SnGe3Si8 [P3m1] / PBE / V/N: 22 Å³ per atom
TaNbO5 [I4mm] / MACE-MPA-0 (machine-learned potential) / V/N: 19 Å³ per atom
CsLuC2O6 [C2/c], at 10 GPa / MS2 / V/N: 12 Å³ per atom
NbWO4 [I-4m2], under uniaxial strain of +2.25% in the [100] direction / LDA / V/N: 11 Å³ per atom
B3PAs2 [Imm2], +0.8% (100) biaxial strain / rev-vdW-DF2 / V/N: 13 Å³ per atom
Sn3SSe2 [P-3m1] / PBE / V/N: 27 Å³ per atom
ordered Zn0.8Hg0.2S [I-4m2] / MACE-MPA-0 (machine-learned potential) / V/N: 21 Å³ per atom
Ti2CN [P4/mmm] / AM05 / V/N: 10 Å³ per atom
TiSi [Cmmm] / LDA / V/N: 14 Å³ per atom
GeSSe [P3m1] / rev-vdW-DF2 / V/N: 22 Å³ per atom
MgNi4S6 [R-3], under uniaxial strain of -1.5% in the [0001] direction / PET-OMAD-S (machine-learned potential) / V/N: 14 Å³ per atom
Co2Ni3Si10 [I4/mmm], -2.25% (001) biaxial strain / PBE / V/N: 13 Å³ per atom
ordered HgS0.5Se0.5 [P6_3mc] / PBE / V/N: 29 Å³ per atom
ZrSnO4 [Pc] / PET-OMat-S (machine-learned potential) / V/N: 12 Å³ per atom
KCaCO3F [P-6m2], -1% biaxial strain in the (0001) plane / r2SCAN / V/N: 14 Å³ per atom; vs measured: unstrained KCaCO3F (P-6m2): volume = 14.34 Å³/atom (295 K, diffraction)
ZrGe2Si3N8 [C2] / SevenNet-0 (machine-learned potential) / V/N: 11 Å³ per atom
KMgBi [P4/nmm] / LAK / V/N: 35 Å³ per atom
2H-SnS2 [P-3m1], at 6 GPa / PET-MAD-S 1.6+D3(BJ) (machine-learned potential) / V/N: 20 Å³ per atom
ordered Al0.75In0.25N [Pm-3m] / WC / V/N: 10 Å³ per atom
CsLiPb2Cl6 [P4/mmm] / PET-MAD-S 1.6 (machine-learned potential) / V/N: 36 Å³ per atom
2H-AlP / GFN1-xTB (tight binding) / V/N: 22 Å³ per atom
NaFeNb2O6 [P4/mmm], at 10 GPa / PBE / V/N: 12 Å³ per atom
ordered Ga0.75Al0.25N [R-3m] / GFN1-xTB (tight binding) / V/N: 11 Å³ per atom
ilmenite-type MgSnO3 [R-3], at 5 GPa / r2SCAN / V/N: 11 Å³ per atom
LiMgPdHg [F-43m] / PBEsol / V/N: 17 Å³ per atom
TiCr2NbO8 [Cmmm] / PET-OMat-S (machine-learned potential) / V/N: 11 Å³ per atom
ordered Mg2Hf0.5Zr0.5O4 [C2/m] / r2SCAN+rVV10 / V/N: 12 Å³ per atom
vacancy-ordered double perovskite Rb2SnBr6 / PET-OMat-S+D3(BJ) (machine-learned potential) / V/N: 34 Å³ per atom
W2V5N7 [P-6m2] / PBEsol / V/N: 9 Å³ per atom
ZrW3O8 [P-4m2] / PET-OMat-S (machine-learned potential) (remark: doubtful: it relaxed to a cell whose proportions differ from the given one's by over 8%) / V/N: 14 Å³ per atom
Zn3SSe2 [P3m1] / PBEsol / V/N: 21 Å³ per atom
ordered Ga0.5Al0.5P [P3m1], at 20 GPa / PBE+D3 / V/N: 17 Å³ per atom